Calculated properties

| compound | space group | case | observed | theory | remark | computed energy gap [eV] |
|---|---|---|---|---|---|---|
| Ca2SrAl2As4 | C2/m | - | - | DFT-HSE06 | doubtful | 0.58 |
| O4TiZr | I-4m2 | - | O4TiZr (alloy, Pbcn): band gap = 3.65 eV (diffuse reflectance at room temperature) | GLLB-SC | - | 4.47 |
| CoGeZr | Pnma | biaxially strained by +0.5% in the (001) plane | - | DFT-r2SCAN | - | 0.00 |
| HgI | I4/mmm | - | band gap = 2.37 eV (at 300 K, by optical absorption, on a single crystal) | DD-RSH-CAM | - | 2.61 |
| F6InTi | R-3m | - | - | DFT-r2SCAN | - | 0.00 |
| N2Na2Si | C2/m | in the Na2CN2 lattice | - | DFT-r2SCAN | - | 1.70 |
| Ca2ScBiO6 | Fm-3m | - | - | DFT-HSE06 | - | 4.18 |
| C4H12F4O2Se2Sn2 | P-1 | -1.2% uniaxial strain along [100] | - | ωB97X | - | 9.27 |
| MnRhZn6 | Fm-3m | - | - | DFT-PBEsol | - | 0.00 |
| CN2Sn | R-3m | in the ZnCN2 lattice | - | DFT-HSE06 | - | 0.00 |
| C6H3F3 | C2/c | - | - | HSE12 | - | 5.94 |
| O8Si3Ti | P2/m | - | - | PBE0 | - | 3.57 |
| β-GaNi | - | - | - | DFT-HSE06 | - | 0.00 |
| As2Mo | Cmc21 | biaxially strained by -2% in the (001) plane | unstrained As2Mo (C2/m): band gap = 0 eV (a metal, no gap) | DFT-HSE06 | - | 0.00 |
| AlBGaSb3 | Cm | - | - | DFT-PBEsol | doubtful: the gap is so narrow that the bands may be crossed or inverted | 0.05 |
| Ag2AlSc4Tl | R-3m | - | - | HSE12s | - | 0.00 |
| C6H8N2Se2 | P21/c | - | - | r2SCAN+D4 | - | 0.00 |
| Ba3HfMn2O9 | P-3m1 | +1.5% shear strain between [0001] and [11-20] | - | mBJ | - | 2.16 |
| Ag2LiRbSe2 | C2/m | - | - | DFT-HSE06 | - | 2.91 |
| AuC2KN2 | R-3m | - | - | DFT-r2SCAN | doubtful: it relaxed to a cell whose proportions differ from the given one's by over 8% | 3.57 |
| As2In4NSb | R3m | -3% [0001] uniaxial strain | - | DFT-HSE06 | - | 0.00 |
| Cl6NiRhTl | P-31m | - | - | DFT-HSE06 | - | 1.24 |
| AgCa2Cl6Li | R3 | external pressure of 1.5 GPa | - | HSEsol | - | 5.18 |
| CrFeO6Sr4 | C2/m | +0.8% [001] uniaxial strain | - | DFT-PBEsol | - | 0.00 |